DFT results

* LiAl2TaO6 [R-3]: SCAN theoretical direct band gap 4.933 eV
* NiPtTi2Si2 [R3m]: DFT (PBEsol) c13 108.8 GPa, c33 310.6 GPa, c44 79.38 GPa, optical transition energy (median) 2.663 eV, Poisson's ratio νH in the Hill approximation 0.294, polycrystalline longitudinal sound velocity 6.224 km/s
* Hf3S5Se [R3]: r²SCAN+rVV10 theoretical energy band gap 1.3 eV [experiment: Hf3S5Se (alloy, P-3m1): band gap = 1.73 eV (300 K, optical absorption edge)]
* L10 IrNb, +1% uniaxial strain parallel to [001]: DFT (r2SCAN) a 2.851 Å, c lattice constant 3.915 Å, calculated density 14.88 g cm⁻³, mean nearest-neighbor separation 2.810 Å, minimum distance from Nb to its nearest neighbors 2.810 Å, maximum distance from Nb to its first-shell neighbors 2.851 Å [experiment: unstrained IrNb (L1_0, P4/mmm): density = 15.2 g/cm³; unstrained IrNb (P4/mmm): a = 2.85, c = 3.861 Å (diffraction)]
* In4B2As5Sb [P3m1]: DFT (r2SCAN) volume per atom 25 Å³ per atom
* AlTi7N2 [Fm-3m]: DFT (PBEsol) formation energy -0.9 eV atom⁻¹
* W5Ti4 [P-3m1], +2% biaxial (10-10) strain at constant perpendicular cell length: PET-OMAD-S (machine-learned potential) E(ε) − E(0) 15.01 meV atom⁻¹, mean in-plane stress (negative in compression) 7.414 GPa
* LiAgAl2Sn2Se8 [Imm2], +1.5% uniaxial strain along [001], other dimensions held: r²SCAN+rVV10 theoretical energy band gap 0.4 eV
* ZnTl2F4 [I4/mmm]: GLLB-SC effective mass of electrons 0.53 m_e
* AlOs8 [I4/mmm]: PET-OMat-S (machine-learned potential) (remark: without LO-TO splitting) highest Γ-point phonon frequency 386 cm⁻¹
* GeSb3 [R-3m]: PET-MAD-S 1.6 (machine-learned potential) (remark: without LO-TO splitting) highest Γ-point phonon frequency 172 cm⁻¹
* Ga7N3As3Sb [Imm2], +2% uniaxial strain along [100]: DFT (PBEsol) (remark: doubtful) E(ε) − E(0) 1.377 meV atom⁻¹
* stibnite (antimony(III) sulfide), -0.75% uniaxial strain parallel to [001]: rev-vdW-DF2 theoretical energy band gap 1.2 eV [experiment: unstrained Sb2S3 (Pnma): band gap = 1.7 eV (0 K)]
* Hf2ZrSeS5 [Cm]: DFT (LDA) (remark: doubtful: it includes the strain energy of another functional's geometry) formation energy -1.6 eV atom⁻¹
* Sr2Pd2Al [Fdd2], +2% biaxial strain in the (001) plane: PET-OMat-S (machine-learned potential) E(ε) − E(0) 5.231 meV atom⁻¹, mean in-plane stress (negative in compression) 1.620 GPa
* Mg2Y2MnS6 [C2/m]: MACE-MPA-0 (machine-learned potential) bulk modulus B 53 GPa